At the OFR2 level, Al4As2GaSb3 in Cm shows a calculated smallest direct gap of 0.951 eV.
At the DFT-r2SCAN level, Br6LiRb2Rh in P-3m1 shows a calculated smallest direct gap of 1.784 eV.
According to DFT-HSE06, the BaO3Sn(11-20) surface in R-3 (11.4 Å film) has a calculated smallest direct gap of 4.207 eV. Experiment gives bulk BaO3Sn (cubic perovskite, Pm-3m) a smallest direct gap of 3.57 eV (single crystal, 300 K, STEM-EELS).
At the HISS level, the AsCaHZn(11-20) surface in R-3m (6.1 Å film) shows a calculated smallest direct gap of 2.139 eV.
According to DFT-r2SCAN, the (11-20) surface of MgPbSe2 in R3m (10.0 Å film) has a calculated smallest direct gap of 2.195 eV.
According to DFT-r2SCAN, the Be2Se3Zn(010) surface in Cc (16.9 Å film) has a calculated smallest direct gap of 3.295 eV.
At the BLYP level, the Al2SrTe4(101) surface in P4/nbm (7.7 Å film) shows a calculated smallest direct gap of 1.845 eV.
At the sX-LDA level, vacancy-ordered double perovskite Rb2ZrCl6 in Fm-3m shows a calculated smallest direct gap of 4.623 eV.
At the DFT-r2SCAN level, Al2Ga3P4Sb in Imm2 shows a calculated smallest direct gap of 1.123 eV.
At the HSE12s+SOC level, the Al4As4GaP(100) surface in Imm2 (8.0 Å film) shows a calculated smallest direct gap of 1.877 eV.
At the sX-LDA level, the KTe2Y(10-10) surface in R-3m (5.1 Å film) shows a calculated smallest direct gap of 0.982 eV.
According to GW (G0W0 from r2SCAN), a (110) thin film of InP (about 10 Å thick) has a calculated smallest direct gap of 2.203 eV.